AgAu₂CuGe₈P₈ (space group P2, monoclinic) by GGA-PBEsol => E_f 0.11 eV/atom
BiLa₂Te (space group I4₁/amd, tetragonal) by HSE (remark: doubtful: it includes the strain energy of another functional's geometry) => E_f -1.59 eV/atom
AuCuZr (space group I4mm, tetragonal) by GGA-PBEsol => E_f -0.39 eV/atom
HfNiSi₂Ta (space group C2/m, monoclinic) by SOGGA (remark: doubtful: it includes the strain energy of another functional's geometry) => E_f -0.88 eV/atom
TaRu (space group Cmmm) by PET-OMat-S (machine-learned potential) => E_f -0.31 eV/atom
BaS₆ (space group C2/c, monoclinic) by HSE => E_f -0.58 eV/atom
OsSi₂ (space group Cmce, orthorhombic) by optB86b-vdW (remark: doubtful: it includes the strain energy of another functional's geometry) => E_f -0.40 eV/atom; vs lab value: formation enthalpy -114.7 kJ/mol
NbMoS2Se2 (space group Cm) by rVV10 => E_f -0.88 eV/atom
Au3TaSe3S (space group R3m) by HSE => E_f -0.43 eV/atom
Cd₂Pb₂SSn₄Te₇ (space group Cm, monoclinic) by PET-OMat-S (machine-learned potential) => E_f -0.33 eV/atom
Au₄RhY₅ (space group P4/mmm, tetragonal) by GGA-PBEsol => E_f -0.85 eV/atom
A15 GeNb₃ by PET-OMat-S (machine-learned potential) => E_f -0.29 eV/atom
CoCuPt (space group P4mm, tetragonal) by WC (remark: doubtful: it includes the strain energy of another functional's geometry) => E_f 0.00 eV/atom
Cu₃NiRhTa (space group R3m, rhombohedral) by rMS-RPBEl => E_f -0.16 eV/atom
Ag₄Pt₄Sc₃Y (space group Cm, monoclinic) by BEEF-vdW (remark: doubtful: it includes the strain energy of another functional's geometry) => E_f -0.74 eV/atom
Bi4TeSeS (space group P21/m) by SCAN+rVV10 (remark: doubtful: it includes the strain energy of another functional's geometry) => E_f -0.18 eV/atom
Y2O3 (space group R-3c) by HSE => E_f -3.69 eV/atom; vs lab value: Y2O3 (Ia-3): formation enthalpy -1900 kJ/mol (298 K)
O₃S₅Sc₄Sr₂ (space group Amm2, orthorhombic) by rMS-RPBEl (remark: doubtful: it includes the strain energy of another functional's geometry) => E_f -2.31 eV/atom
Ag₃In₃Zn (space group P6₃/mmc, hexagonal) by HSE (remark: doubtful: it includes the strain energy of another functional's geometry) => E_f 0.01 eV/atom
BiIn₃Se (space group P2₁/m, monoclinic) by PET-OMAD-S (machine-learned potential) => E_f -0.13 eV/atom
chalcopyrite AgGaS₂ by GGA-PBEsol => E_f -0.52 eV/atom; vs lab value: formation enthalpy -302.8 kJ/mol (298 K, EMF)
Ba₄Ge₉SiSn₂ (space group Cm, monoclinic) by r²SCAN (remark: doubtful: it includes the strain energy of another functional's geometry) => E_f -0.30 eV/atom
PdTa (space group P4/mmm, tetragonal) by r²SCAN => E_f -0.28 eV/atom
Nb2CrMn (space group Fm-3m) by r²SCAN => E_f 0.10 eV/atom
Ru2AlGa3 (space group C2) by HSE => E_f -0.65 eV/atom
O₄SiSn (space group Pc, monoclinic) by GGA-PBEsol => E_f -2.11 eV/atom
AlTa₅W₄ (space group P4/mmm, tetragonal) by HSE (remark: doubtful: it includes the strain energy of another functional's geometry) => E_f -0.14 eV/atom
RhS₄Ti₂ (space group C2/m, monoclinic) by r²SCAN => E_f -1.34 eV/atom
Mg₄Y₅Zn (space group P4/mmm, tetragonal) by TM (remark: doubtful: it includes the strain energy of another functional's geometry) => E_f -0.16 eV/atom
Al₅GaMn₄ (space group C2/m, monoclinic) by SevenNet-l3i5 (machine-learned potential) => E_f -0.24 eV/atom
Heusler GaNi₂Ti (space group Fm3̄m, cubic) by GGA-PBEsol => E_f -0.57 eV/atom; vs lab value: formation enthalpy -170 kJ/mol (give or take 0.023, by high-temperature direct reaction calorimetry)
Cu₃Ni₂Pt (space group P3m1, trigonal) by HSE (remark: doubtful: it includes the strain energy of another functional's geometry) => E_f -0.04 eV/atom